## bromellite (beryllium oxide)
GW (G0W0 from PBEsol) results
calculated VBM–CBM gap: 10.47 eV
lab value: band gap 10.59 eV (wurtzite)

## Ba$_{2}$Mg$_{4}$Sb$_{3}$As (space group Cm)
LDA results
calculated VBM–CBM gap: 0.73 eV

## AlB2P2As (space group I-4m2), +1% uniaxial strain along [001]
PBEsol results
calculated VBM–CBM gap: 0.38 eV

## BeZnSe$_{2}$ (space group R3m)
PBEsol results
calculated VBM–CBM gap: 2.23 eV

## cubic diamond (carbon), ε$_{biax}$ = +1.6% in the (001) plane
WC results
calculated VBM–CBM gap: 3.58 eV
lab value: C (diamond, Fd-3m): band gap 5.45 eV (undoped)

## Ti$_{4}$CN$_{2}$ (space group I4/mmm), at the lattice parameters of Hf$_{4}$CN$_{2}$
WC results
calculated VBM–CBM gap: 0.00 eV

## BN (space group F-43m), at 12 GPa
PBE results
calculated VBM–CBM gap: 4.50 eV
lab value: BN (cubic, F-43m) at ambient pressure: band gap 6.0 eV (uncertainty 0.5 eV, X-ray emission spectra)

## OsAsS (space group P2$_{1}$/c), at the lattice parameters of FeAsS
GLLB-SC results
calculated VBM–CBM gap: 1.80 eV

## wurtzite zinc sulfide, -1% strain applied along the [0001] axis
HSE06@PBE results
calculated VBM–CBM gap: 3.55 eV
lab value: unstrained ZnS (2H, P63mc): band gap 3.91 eV (2 K, gap at Gamma)

## cubic barium fluoride (space group Fm$\bar{3}$m), under 5 GPa pressure
HSE06 results
calculated VBM–CBM gap: 9.14 eV
lab value: BaF2 (cubic fluorite, Fm-3m) at ambient pressure: band gap 11.0 eV

## ordered Ga$_{0.5}$Al$_{0.5}$N (space group P3m1)
HSE06@PBE results
calculated VBM–CBM gap: 4.21 eV

## MgO (space group Fm-3m), at 4.5 GPa
r2SCAN+D4 results
calculated VBM–CBM gap: 6.06 eV
lab value: MgO (Fm-3m) at ambient pressure: band gap 7.8 eV

## BeAu (space group Pm$\bar{3}$m)
WC results
calculated VBM–CBM gap: 0.00 eV
lab value: BeAu (P213): band gap 0 eV (a metal, no gap)

## NaInSe2 (space group R-3m)
HSE06@PBE results
calculated VBM–CBM gap: 1.81 eV

## HfTa$_{3}$C$_{4}$ (space group P4/mmm), at the lattice parameters of HfZr$_{3}$C$_{4}$
PBE results
calculated VBM–CBM gap: 0.00 eV

## TlCl (thallium chloride) (space group Fm$\bar{3}$m)
GW (G0W0 from LDA) results
calculated VBM–CBM gap: 3.95 eV
lab value: TlCl (cubic, Pm-3m): band gap 3.2 eV

## ordered CaTe$_{0.5}$Se$_{0.5}$ (space group P4/mmm)
GW (G0W0 from PBE) results
calculated VBM–CBM gap: 2.97 eV

## ZnSO$_{4}$ (zinc sulfate) (space group I$\bar{4}$)
PBEsol results
calculated VBM–CBM gap: 4.63 eV

## alpha-lithium aluminate (space group R$\bar{3}$m), ε$_{biax}$ = +0.8% in the (11$\bar{2}$0) plane
HSE06@PBE results
calculated VBM–CBM gap: 8.15 eV

## Mo (molybdenum), ε$_{biax}$ = +1.6% in the (001) plane
PBEsol results
calculated VBM–CBM gap: 0.00 eV
lab value: unstrained Mo (Im-3m): band gap 0 eV (a metal, no gap)

## LiF (lithium fluoride)
r2SCAN+D3(BJ) results
calculated VBM–CBM gap: 10.21 eV
lab value: band gap 13.7 eV (single crystal, direct)

## thallium indium disulfide-II
HSE06 results
calculated VBM–CBM gap: 1.10 eV
lab value: TlInS2 (C2/c): band gap 2.2 eV (indirect)

## Pd (palladium)
r2SCAN results
calculated VBM–CBM gap: 0.00 eV
lab value: band gap 0 eV (a metal, no gap)

## wurtzite BP (space group P63mc), -3.6% biaxial strain in the (11-20) plane, other dimensions held
PBEsol results
calculated VBM–CBM gap: 0.17 eV
lab value: unstrained BP (zinc blende, F-43m): band gap 1.97 eV (single crystal, 298 K, indirect, electroluminescence)

## CdTe (cadmium telluride), +1.5% (001) biaxial strain, out-of-plane dimension fixed
B3PW91 results
calculated VBM–CBM gap: 1.71 eV
lab value: unstrained CdTe (F-43m): band gap 1.47 eV (direct)

## TiSi3C4 (space group P-4m2)
GW (G0W0 from PBEsol) results
calculated VBM–CBM gap: 1.48 eV

## ZnLa (space group Pm-3m), on the lattice of MgLa
r2SCAN results
calculated VBM–CBM gap: 0.00 eV
lab value: unstrained ZnLa (B2, Pm-3m): band gap 0 eV (a metal, no gap)

## moissanite-6H (silicon carbide), +1.5% strain applied along the [0001] axis
PBE results
calculated VBM–CBM gap: 1.99 eV
lab value: unstrained SiC (6H, P63mc): band gap 3.0 eV (indirect)

## AlAs (aluminum arsenide), -3% strain applied along the [111] axis
TASK results
calculated VBM–CBM gap: 2.14 eV
lab value: unstrained AlAs (zincblende, F-43m): band gap 2.15 eV (300 K, indirect)

## NaCl (sodium chloride)
GLLB-SC results
calculated VBM–CBM gap: 9.52 eV
lab value: band gap 8.5 eV (NaCl structure, approximate value)

## gamma-copper(I) bromide (space group F$\bar{4}$3m), under 0.5 GPa pressure
B3LYP results
calculated VBM–CBM gap: 1.89 eV
lab value: CuBr (γ, F-43m) at ambient pressure: band gap 2.91 eV (298 K, direct)

## half-Heusler hafnium nickel tin (space group F$\bar{4}$3m)
PBEsol0 results
calculated VBM–CBM gap: 1.15 eV
lab value: band gap 0.22 eV (half-Heusler, approximate, undoped)